We ran DFT (PBEsol) on a 2D slab of ZrSnS4 (at the lattice parameters of ZrSnSe4) and found that its electron affinity is 6.33 eV. When KLiH2O2 (Pm) is calculated with GW (G₀W₀@PBE), the calculated smallest direct gap is 5.799 eV. When a sheet of SnS2 is calculated with PBE+SOC, the calculated band gap is 1.60 eV. We ran GFN1-xTB (tight binding) on tetragonal GeC3 (P-4m2) and found that its elastic Debye temperature is 995.9 K. We ran r2SCAN meta-GGA on monoclinic AlGaHfMoO8 (Cm) (+2.4% (010) biaxial strain, out-of-plane dimension fixed) (remark: doubtful) and found that its hole mass (harmonic mean over directions) is 6.711 m_e. When a sheet of GeP (+1.5% biaxial strain in its plane) is calculated with PET-OMAD-S (machine-learned potential), the lowest optical phonon at the zone centre (negative if imaginary) is 60.72 cm⁻¹. When trigonal In2AlP2As (P3m1) is calculated with PBEsol+SOC, the calculated smallest direct gap is 0.450 eV. When Ag3Sb (Pmm2) is calculated with DFT-LDA, the volume is 18.2 Å³ per atom. Measurements on Ag3Sb (Pmm2) find a volume of 18.93 Å³/atom (diffraction). We ran DFT (PBEsol) on cubic MgCNi3 (Pm-3m) and found that its volume is 10.7 Å³ per atom. When monoclinic Pt7NiGeSi7 (Pm) (-1.2% [010] uniaxial strain) is calculated with DFT (PBE), the lattice constant a is 8.254 Å, the lattice constant b is 3.562 Å, the lattice constant c is 8.256 Å, the density is 11.61 g/cm³, the mean distance to the nearest neighbour is 2.413 Å and the shortest distance from Si to its first shell of neighbours is 2.367 Å. We ran r2SCAN meta-GGA on cubic LaPb2TaO6 (Fm-3m) and found that its volume is 16.0 Å³ per atom. We ran PET-OMat-S (machine-learned potential) on AgNiPCl (R3m) and found that its volume is 17.4 Å³ per atom. When Ta3SbSe10 (Pm) is calculated with DFT (PBE), the mean distance from the Se site to its first shell of neighbours is 2.694 Å. When monoclinic YSc2AlN4 (C2/m) ((100) biaxial strain, ε = -2%) is calculated with PET-OMat-S (machine-learned potential), the volume is 11.4 Å³ per atom. When cubic K2SnCl6 (Fm-3m) is calculated with DFT-LDA, the calculated smallest direct gap is 2.058 eV. We ran DFT (PBEsol) on CsCl-type NiMn and found that its density of states within about 0.2 eV of the Fermi level is 0.777 states/eV per atom, its mean Fermi velocity is 3.461 10⁵ m/s, its spin polarisation near the Fermi level is -63.11 % and its largest spin moment on one atom is 3.333 μB. When tetragonal CoAgAl (I4mm) (+0.8% [001] uniaxial strain) is calculated with rev-vdW-DF2 (remark: doubtful), the density of states within about 0.2 eV of the Fermi level is 0.474 states/eV per atom. We ran GFN1-xTB (tight binding) on monoclinic NbTi5O12 (C2/m) (remark: doubtful: the average over energy may be far from the value at the Fermi level itself, and can even change the other way) and found that its density of states within about 0.4 eV of the Fermi level is 0.298 states/eV per atom. When rhombohedral KLaO2 (R-3m) is calculated with PBE+D3, the volume is 18.6 Å³ per atom. As measured, it has a volume of 18.49 Å³/atom (diffraction). We ran MEAM (force field) on rhombohedral MnFeCo3Ni3 (R-3m) ((0001) biaxial strain, ε = +0.8%) and found that its energy relative to the unstrained cell is 1.532 meV/atom and its mean in-plane stress, positive in tension is 2.695 GPa. We ran PET-OMat-S (machine-learned potential) on cubic BaTiO3 ((111) biaxial strain, ε = +1.2%) and found that its volume is 13.4 Å³ per atom. As measured, unstrained BaTiO3 (Pm-3m) has a volume of 12.87 Å³/atom (diffraction). When M'-type YTaO4 is calculated with PBE0@PBE, the calculated band gap is 6.65 eV. When it is measured, the optical gap is 5.1 eV (at an unstated temperature, from absorption and luminescence, on a powder). When Li2GaAlO4 (C2221) is calculated with SevenNet-0+D3(BJ) (machine-learned potential), the lowest optical phonon at the zone centre (negative if imaginary) is 85.38 cm⁻¹. We ran PBE+D3(BJ) on In2AlAs2Sb (P3m1) and found that its volume is 28.7 Å³ per atom.